First-principles data

r²SCAN+rVV10 predicts that tetragonal BaPtAs (I4_1md) has a V/N of 25.1 Å^3/atom.

r2SCAN predicts that Y3Rh9B2As (P-3m1) has a V/N of 15.8 Å^3/atom.

r2SCAN gives NiCu2Ga8 (C2/m) a V/N of 15.5 Å^3/atom.

r2SCAN gives tetragonal Y3MgPd2 (P4/mmm) a V/N of 23.6 Å^3/atom.

r2SCAN gives tetragonal Pr2Pd2In (P4/mbm) a V/N of 24.2 Å^3/atom.

r2SCAN gives Ba2Zn2As2O (P63/mmc) a V/N of 23.3 Å^3/atom.

r²SCAN+rVV10 gives C5H5NCl2 (P21/m) a V/N of 11.6 Å^3/atom. When it is measured, the volume is 12.09 Å³/atom (173 K, diffraction).

r2SCAN gives rhombohedral YNi4ZnSn2 (R-3m) a V/N of 15.8 Å^3/atom.

r²SCAN+U+rVV10 predicts that Cs3CuMn2Cl9 (C2/m) has a V/N of 25.5 Å^3/atom.

r2SCAN gives monoclinic Cs2ZrGe2O7 (C2/c) a V/N of 16.4 Å^3/atom.

r²SCAN+rVV10 gives trigonal ordered Cs0.5Na0.5AgPo (P-3m1) a V/N of 32.1 Å^3/atom.

r²SCAN+rVV10 gives monoclinic NbV3Te8 (Cm) a V/N of 27.0 Å^3/atom.

r2SCAN predicts that tetragonal Au2InTe (P4/mmm) has a V/N of 23.6 Å^3/atom.

r2SCAN predicts that monoclinic ordered CaSe0.25S0.75 (P2/c) has a V/N of 23.8 Å^3/atom.

r2SCAN gives hexagonal NdMn6Ge6 (P6/mmm) a V/N of 14.9 Å^3/atom.

r²SCAN+rVV10 predicts that tetragonal BaRhAgSb2 (P4/nmm) has a V/N of 24.6 Å^3/atom.

r2SCAN gives rhombohedral Sc3AuZn8 (R3m) a V/N of 16.0 Å^3/atom.

r2SCAN gives cubic TaNbMnFe (F-43m) a V/N of 14.3 Å^3/atom.

r2SCAN predicts that orthorhombic Ag2SbTe (Amm2) has a V/N of 24.0 Å^3/atom.

r²SCAN+U predicts that monoclinic K2PbPuCl8 (P2/m) has a V/N of 34.1 Å^3/atom.

r2SCAN predicts that orthorhombic Eu2RhSbO7 (Imma) has a V/N of 12.7 Å^3/atom.

r2SCAN predicts that tetragonal RhAuZn2 (I4/mmm) has a V/N of 14.3 Å^3/atom.

r2SCAN gives orthorhombic La2GeN (Cmcm) a V/N of 22.9 Å^3/atom.

r2SCAN gives rhombohedral La2PtAl6Ge4 (R-3m) a V/N of 21.2 Å^3/atom.

r²SCAN+rVV10 gives hexagonal Ca3GaAs3 (P6_3/m) a V/N of 27.6 Å^3/atom.

r²SCAN+rVV10 predicts that Ba2RhCu (P63/mmc) has a V/N of 34.6 Å^3/atom.

r²SCAN+rVV10 gives Rb4BiNp3Te8 (R-3m) a V/N of 38.7 Å^3/atom.

r2SCAN predicts that orthorhombic LaZnAl (Ima2) has a V/N of 23.1 Å^3/atom.

r2SCAN gives tetragonal La3Fe2B2N3 (I4/mmm) a V/N of 14.4 Å^3/atom.

r2SCAN predicts that Y2NiGe4 (Amm2) has a V/N of 19.3 Å^3/atom.

r2SCAN predicts that monoclinic La8Ni2Rh (C2/m) has a V/N of 31.5 Å^3/atom.

r2SCAN predicts that Fe6AlGe (Cmmm) has a V/N of 12.2 Å^3/atom.